Computed values

- Cmc2_1 Si2N2O(100) with a Fm-3m Pd(111) overlayer: r2SCAN+rVV10 with HSE06 band edges (remark: this method failed a lab check: a barrier's change between two metals on one substrate) n-SBH 4.19 eV, p-SBH 2.46 eV
- F-43m GaP(110) with a P-31m Ta2N(10-10) overlayer: r2SCAN+rVV10 with HSE06 band edges (remark: this method failed a lab check: a barrier's change between two metals on one substrate) n-SBH 1.09 eV, p-SBH 1.12 eV
- P6_3/mmc Ru(0001)/F-43m CdTe(110) stack: r2SCAN+rVV10 shortest interfacial contact distance 2.67 angstrom, interface dipole potential 1.21 eV
- B2 TiRu, spin-restricted: r²SCAN formation energy per atom -0.84 eV per atom; vs experimental value: TiRu (Pm-3m): formation enthalpy = -154 kJ/mol (calorimetry)